Calculated properties

B20 AlPd, point defect Ni_{Pd}, 1 of 16 replaced by AM05 => electronic DOS in a window of about ±0.4 eV centered on the Fermi energy 0.282 states/eV per atom
Au₅CuSn₄, slab cut parallel to the (110) plane, thickness ~12 Å, Si replacing the outermost Sn atoms by r²SCAN => calculated energy gap 0.00 eV
SnPtS2Te2 (Imm2), (110) surface, 10.8 Å film by PBEsol => ionization potential 4.99 eV
IrP₂ (P2₁/c, No. 14) by HSE06 => V/N 15.0 Å³ per atom
AgAlCd₂Se₄ (I4̄2m, No. 121) by PET-MAD-S 1.6 (machine-learned potential) => ΔH_f -0.76 eV per atom
NaCl-type HK, point defect Cs_{K}, 1 of 16 replaced by r2SCAN+D3(BJ) (remark: doubtful: it includes the strain energy of another functional's geometry) => ΔE_sub 0.29 eV
Co₆NbPt₃Ti₂ (Pm, No. 6), point defect Ni_{Pt} (next to 8 Co, 2 Nb and 2 Ti), 1 of 6 replaced by PBEsol => electronic DOS in a window of about ±0.4 eV centered on the Fermi energy 0.944 states/eV per atom, DOS spin polarization near E_F -3.06 %, net spin magnetization integrated over the cell 1.03 μ_B, largest atomic spin magnetic moment 0.143 μ_B
A15 Nb₃Pt, point defect Cr_{Nb}, 1 of 24 replaced by r²SCAN => unit-cell edge length a 5.160 angstrom, average distance from the dopant site to its 14 nearest neighbors 2.981 angstrom, change in average atomic volume -0.627 %
AlFe₂Pt₃ (Cmmm, No. 65) by PBEsol => frequency of the lowest Γ-point optical mode (negative values denote imaginary frequencies) 64.93 1/cm
YRuP (P-62m), Au substituting for Ru, 1 in 9 by LDA => electronic DOS in a window of about ±0.4 eV centered on the Fermi energy 0.422 states/eV per atom
Bi₂Ge₂Te₅ (P1, No. 1), point defect Va_{Bi} (q = 0) (site 3 of 4), periodic cell with 36 atoms by PBEsol => average outward displacement of the defect's nearest neighbors -0.209 angstrom, maximum host-atom displacement Δr_max 1.017 angstrom
BCoNi₂ (P1, No. 1) by HISS (remark: doubtful: it includes the strain energy of another functional's geometry) => formation energy referenced to the I4̄2m phases of Ni₃B and Co₃B -103.1 meV/atom
ordered In₀.₇₅Ga₀.₂₅As (Amm2, No. 38), point defect Al_{Ga}, 1 of 4 replaced by HSE06 => calculated widest band gap in the vicinity of the Fermi level 0.594 eV, calculated E_LUMO − E_HOMO 0.594 eV [observed: undoped In0.75Ga0.25As (alloy, F-43m): band gap 0.57 eV (13 K, photoluminescence)]
GaMg₂PtSr, slab cut parallel to the (100) plane, approximately 9 Å thick by HSE06 => work function Φ 3.37 eV
AgBiF₄ (P4/mmm, No. 123) by PBEsol => ΔH_f -1.89 eV per atom
Al₃B₂Fe₄ (P4/mmm, No. 123), point defect Zn_{Al} (next to 2 Al, 4 B and 8 Fe), 1 of 12 replaced by r2SCAN+rVV10 => electronic DOS in a window of about ±0.4 eV centered on the Fermi energy 0.530 states/eV per atom
InNbO₄ (P2/c, No. 13) by r2SCAN+SOC => V/N 12.1 Å³ per atom [observed: volume 11.96 Å³/atom (diffraction)]
AuPd₁₄Zr (P4/mmm, No. 123) by GAM => electronic DOS in a window of about ±0.4 eV centered on the Fermi energy 1.252 states/eV per atom
AlGa₄N₃P₂ (C2, No. 5) by PET-OMat-S (machine-learned potential) => V/N 14.7 Å³ per atom
Cu2HgSnSeTe3 (Cm), S substituting for Se, 1 in 4 by PET-MAD-S 1.6 (machine-learned potential) => ΔE_sub -0.05 eV
GeSi₃VW(110) slab (P4mm, No. 99), 9.0 Å thick layer by HSE06 => work function Φ 4.25 eV
CsAlCl4 (Pnma), S substituting for Cl (site 1 of 3), 1 in 32 by HISS => calculated widest band gap in the vicinity of the Fermi level 3.147 eV, calculated E_LUMO − E_HOMO 3.037 eV, net spin magnetization integrated over the cell 1 μ_B, largest atomic spin magnetic moment 0.585 μ_B
Ge₄NbNi₃Ti₄ (Pm, No. 6), point defect Ni_{Ti} (q = 0) (next to 5 Ge), periodic cell with 24 atoms by PBEsol => electronic DOS in a window of about ±0.4 eV centered on the Fermi energy 0.750 states/eV per atom
Mo₂S₈TaZr (P6̄m2, No. 187), point defect Mo_{S} (q = 0) (site 2 of 4), periodic cell with 36 atoms by HSE06 => electronic DOS in a window of about ±0.4 eV centered on the Fermi energy 0.276 states/eV per atom